First-principles data

Ti3W5 (P-4m2) / r2SCAN / resistivity at 300 K 102.1 μΩ cm
AgAuSc (I4mm) / r2SCAN / resistivity at 300 K 10.0 μΩ cm
Ti2CN (Pmma) / r2SCAN / resistivity at 300 K 42.4 μΩ cm
AuHf4C2P (P-6m2) / r2SCAN / resistivity at 300 K 43.3 μΩ cm
CuPd2Ti (I4/mmm) / r2SCAN / resistivity at 300 K 11.7 μΩ cm
Al6Ag (C2/m), at the lattice parameters of CuAl6 / PBEsol / resistivity at 300 K 5.3 μΩ cm
Al4CuRh (R-3m) / PBEsol / resistivity at 300 K 8.7 μΩ cm
NbTi2Ge2Si4 (C222) / PBEsol / resistivity at 300 K 14.6 μΩ cm
TiNbSi4 (Amm2) / r2SCAN / resistivity at 300 K 31.0 μΩ cm
Mo2ZrN3 (P-6m2), at the lattice parameters of ZrNb2N3 / r2SCAN (remark: doubtful) / resistivity at 300 K 75.0 μΩ cm
Y2LaInO (P4/mmm), on the lattice of Y2ScInO / r2SCAN / resistivity at 300 K 31.0 μΩ cm
Sc3S4 (I4/mmm) / PBEsol / resistivity at 300 K 22.6 μΩ cm
Ca2Si3 (Immm) / PBEsol / resistivity at 300 K 21.6 μΩ cm
Zr3HfCN2 (Imm2) / r2SCAN / resistivity at 300 K 52.0 μΩ cm
rutile-type iridium(IV) oxide, under biaxial strain of -2.4% in the (110) plane / r2SCAN / resistivity at 300 K 8.5 μΩ cm [expt.: unstrained IrO2 (P42/mnm): resistivity 30 μΩ cm (295 K)]
ZnPd2Sr (R-3m) / PBEsol / resistivity at 300 K 6.9 μΩ cm
Nb2VZrN4 (P3m1), at the lattice parameters of ZrTaNb2N4 / r2SCAN / resistivity at 300 K 55.0 μΩ cm
Y3GeS2 (P-3m1) / r2SCAN / resistivity at 300 K 36.3 μΩ cm
NiAgRu2 (P4mm) / PBEsol / resistivity at 300 K 14.8 μΩ cm
IrTiCa (P4/nmm) / r2SCAN / resistivity at 300 K 93.1 μΩ cm
Ta2TiN (P4/nmm), at the lattice parameters of TiV2N / PBEsol / resistivity at 300 K 15.5 μΩ cm
hafnium disilicide (HfSi2) (P6422), at the lattice parameters of TaSi2 / PBEsol / resistivity at 300 K 12.5 μΩ cm [expt.: unstrained HfSi2 (Cmcm): resistivity 50 μΩ cm (295 K)]
Sn2Al3RuTi3 (P-62m) / PBEsol / resistivity at 300 K 104.6 μΩ cm
LiY2Sb4 (P-4m2) / PBEsol / resistivity at 300 K 21.5 μΩ cm